Calculated properties

BiInO3 [Pna21] by HSEsol → magnetic moment per atom 0.00 μB per atom
WMoSe4 [P-6m2], (10-14) surface by r2SCAN+rVV10 (remark: may be polar) → surface energy γ 1.18 J/m^2
Nb2VMoSe6 [P63/mcm] by DFT-r2SCAN → heat of formation -0.96 eV atom⁻¹
Mg2HfB6 [P6/mmm] by DFT-r2SCAN → r2SCAN plasma frequency 4.89 eV, electrical resistivity of a square nanowire 8 nm wide at 300 K (r2SCAN) 17.8 μΩ·cm, Ziman resistivity ρe-ph at T = 77 K (r²SCAN) 0.23 μΩ·cm, Drude relaxation time at 300 K (r2SCAN) 19.6 fs, temperature coefficient of the phonon-limited resistivity at 300 K 0.612 % per K, resistivity anisotropy ρ_max/ρ_min (r2SCAN) 5.19
ScTeSe [P-1], temperature: 600, bands: hse06, carriers: electrons, doping: 19 by strained cells' stresses (r2SCAN) → P-wave modulus (AMSET input) 82 GPa
CdTiO3 [Pnma] by DFT-r2SCAN → calculated density 6.30 g/cc, energy above the lowest-energy combination of other phases 27 meV atom⁻¹, cohesive energy Ec 5.38 eV atom⁻¹; vs observed: density 6.5 g/cm³ (orthorhombic, 298 K)
2H-WSe2 [P63/mmc] by r2SCAN+rVV10 → lattice thermal conductivity along the a axis at 300 K from the Boltzmann transport equation with r2SCAN 57.50 W/m·K, lattice thermal conductivity along the b axis at 300 K (BTE, r2SCAN) 57.50 W/m·K, r2SCAN BTE lattice thermal conductivity along c at 300 K 2.72 W/m·K, Λ at κ_cum/κL = 0.5 (r2SCAN phonon BTE, 300 K) 151.0 nm, r2SCAN-BTE orientationally averaged lattice thermal conductivity at 300 K in the isotopically pure limit 42.24 W/m·K, fractional four-phonon contribution to the inverse lifetime of heat-carrying phonons at 300 K from Boltzmann transport theory at the r2SCAN level 2.2 %; vs observed: thermal conductivity 40 W/(m K) (in the basal plane, 295 K, time-domain thermoreflectance), thermal conductivity 2.45 W/(m K) (along c, 295 K, time-domain thermoreflectance)
Na6BeO4 [P63mc] by DFT-r2SCAN → atomic volume 11.6 Å3/atom